{"compound": "Cd3Zn5S5Se3", "space_group": "P3m1", "method": "r2SCAN", "mean atomic volume [Å³/atom]": 22.9}
{"compound": "KSr2NSe", "space_group": "P4/mmm", "method": "vdW-DF3-opt1", "mean atomic volume [Å³/atom]": 26.1}
{"compound": "Au2AgZn", "space_group": "P4/mmm", "system": "at 12 GPa", "method": "r2SCAN", "mean atomic volume [Å³/atom]": 15.3}
{"compound": "Cs2SrF4", "space_group": "I4/mmm", "system": "-0.5% biaxial strain in the (001) plane", "method": "HSE06", "mean atomic volume [Å³/atom]": 24.2}
{"compound": "Ag2HgGeSe2Te2", "space_group": "Fmm2", "system": "+3% uniaxial strain along [100]", "method": "PBEsol", "mean atomic volume [Å³/atom]": 28.7}
{"compound": "Li2O (lithium oxide)", "space_group": "Pnma", "system": "-0.5% uniaxial strain along [010]", "method": "r2SCAN", "mean atomic volume [Å³/atom]": 7.5, "observed": "unstrained Li2O (Fm-3m): volume 8.19 Å³/atom (diffraction)"}
{"compound": "MnCu2SnTe3Se", "space_group": "Cm", "method": "HSE06", "mean atomic volume [Å³/atom]": 28.4}
{"compound": "SrInSn4", "space_group": "C2/m", "method": "HISS", "mean atomic volume [Å³/atom]": 29.3}
{"compound": "ScHf2B6", "space_group": "P6/mmm", "method": "PET-OMAD-S (machine-learned potential)", "mean atomic volume [Å³/atom]": 9.8}
{"compound": "K2Na2MgZn3P4", "space_group": "Fmm2", "method": "PBEsol", "mean atomic volume [Å³/atom]": 21.1}
{"compound": "Si5C2Ge3", "space_group": "R3m", "system": "at 8 GPa", "method": "LDA", "mean atomic volume [Å³/atom]": 15.1}
{"compound": "Sr2LaFeO6", "space_group": "Fm-3m", "method": "PBEsol+U", "remark": "not the ground state", "mean atomic volume [Å³/atom]": 13.9}
{"compound": "Cu2GeS2Se", "space_group": "Imm2", "method": "LDA", "mean atomic volume [Å³/atom]": 18.9}
{"compound": "MnAu2", "space_group": "I4/mmm", "method": "MACE-MPA-0 (machine-learned potential)", "mean atomic volume [Å³/atom]": 17.3}
{"compound": "MoAu", "space_group": "Pmmn", "method": "LDA", "mean atomic volume [Å³/atom]": 16.0}
{"compound": "rock-salt tin selenide", "space_group": "Fm-3m", "method": "PBEsol", "mean atomic volume [Å³/atom]": 26.2, "observed": "volume 27.27 Å³/atom (diffraction)"}
{"compound": "MgSnSeO6", "space_group": "P312", "method": "PBEsol", "mean atomic volume [Å³/atom]": 11.1}
{"compound": "HfZrSnSe6", "space_group": "P312", "method": "r2SCAN+D3(BJ)", "mean atomic volume [Å³/atom]": 26.0}
{"compound": "LiC2O2", "space_group": "C2/m", "system": "+1% biaxial strain in the (010) plane", "method": "PBEsol", "mean atomic volume [Å³/atom]": 11.2}
{"compound": "YAlOSe2", "space_group": "P4/nmm", "method": "HSE06", "mean atomic volume [Å³/atom]": 19.1}
{"compound": "CaRuNiGa2", "space_group": "I-4m2", "method": "AM05", "mean atomic volume [Å³/atom]": 17.2}
{"compound": "Mg2RuGa", "space_group": "Imm2", "method": "PBEsol", "mean atomic volume [Å³/atom]": 15.8}
{"compound": "NbS2Cl2", "space_group": "C2/m", "method": "HSE06+D3(BJ)", "mean atomic volume [Å³/atom]": 20.4, "observed": "volume 21.90 Å³/atom (diffraction)"}
{"compound": "Cr2AlB", "space_group": "P63/mmc", "method": "LDA", "mean atomic volume [Å³/atom]": 10.8}